DFT results

PET-OMat-S (machine-learned potential) gives hexagonal ordered W0.5Mo0.5Co3 in P-6m2 a compression modulus of 242 GPa.

r²SCAN predicts that hexagonal ordered Si0.5Ge0.5 in P63/mmc has a compression modulus of 82 GPa.

In experiments on Cu (Fm-3m), the bulk modulus is 137.3 GPa (fcc, 300 K, resonant ultrasound spectroscopy). GGA-PBEsol predicts that cubic copper (Cu) in Fm-3m (remark: doubtful) has a compression modulus of 175 GPa.

SevenNet-0+D3(BJ) (machine-learned potential) gives rhombohedral ordered In0.5Ga0.5S in R3m a compression modulus of 36 GPa.

PET-MAD-S 1.6+D3(BJ) (machine-learned potential) gives monoclinic ordered Ta0.5Nb0.5P in Cc a compression modulus of 172 GPa.

DFT-LDA gives tau-manganese aluminum a compression modulus of 154 GPa.

EAM (force field) predicts that orthorhombic CuAl5 in Amm2 (remark: doubtful: it relaxed to a cell whose proportions differ from the given one's by over 8%) has a compression modulus of 91 GPa.

PET-MAD-S 1.6 (machine-learned potential) gives In2GaAs3 in I-4m2 (on the lattice of In2GaP3) a compression modulus of 93 GPa.

GGA-PBEsol gives trigonal Cd2Zn2S3Se in P3m1 a compression modulus of 65 GPa.

PET-OMat-S (machine-learned potential) predicts that orthorhombic NiRh2Al5 in Pmm2 has a compression modulus of 132 GPa.

SevenNet-l3i5 (machine-learned potential) gives orthorhombic ordered Ge0.7Si0.3 in Imm2 a compression modulus of 75 GPa.

GGA-PBE gives hexagonal Bi2InGaO6 in P-6m2 a compression modulus of 134 GPa.

MACE-MPA-0+D3(BJ) (machine-learned potential) gives Ti2N2O in Cmc21 a compression modulus of 30 GPa.

r²SCAN predicts that In2GeSiO7 in Cm has a compression modulus of 150 GPa.

SevenNet-0 (machine-learned potential) gives hexagonal Ti3V3GeSi2 in P-6 a compression modulus of 161 GPa.

GGA-PBEsol gives trigonal ordered ZnS0.75Se0.25 in P3m1 a compression modulus of 76 GPa.

GGA-PBE gives orthorhombic GaAlPBi in Pmm2 a compression modulus of 53 GPa.

When TaC (Fm-3m) is measured, the bulk modulus is 330 GPa. WC predicts that cubic tantalum monocarbide has a compression modulus of 341 GPa.

As measured, GaSb (F-43m) has a bulk modulus of 57 GPa (zincblende). PBE+D3(BJ) gives gallium antimonide-I a compression modulus of 51 GPa.

MACE-MPA-0 (machine-learned potential) predicts that rhombohedral BVSi2 in R3m has a compression modulus of 147 GPa.

Experimentally, Lu2O3 (Ia-3) has a bulk modulus of 144 GPa (powder, equation of state). SevenNet-l3i5 (machine-learned potential) gives tetragonal lutetium(III) oxide (Lu2O3) in P-4m2 a compression modulus of 127 GPa.

Experimentally, Ge (phase not stated) has a bulk modulus of 76.5 GPa (single crystal, 77.2 K, from single-crystal elastic constants). PET-OMat-S (machine-learned potential) predicts that hexagonal-diamond germanium in P63/mmc has a compression modulus of 52 GPa.

Experimentally, Si (diamond, Fd-3m) has a bulk modulus of 98 GPa. GGA-PBEsol predicts that 2H-silicon has a compression modulus of 94 GPa.

MEAM (force field) predicts that orthorhombic MnFeCo2Ni4 in Pmm2 has a compression modulus of 187 GPa.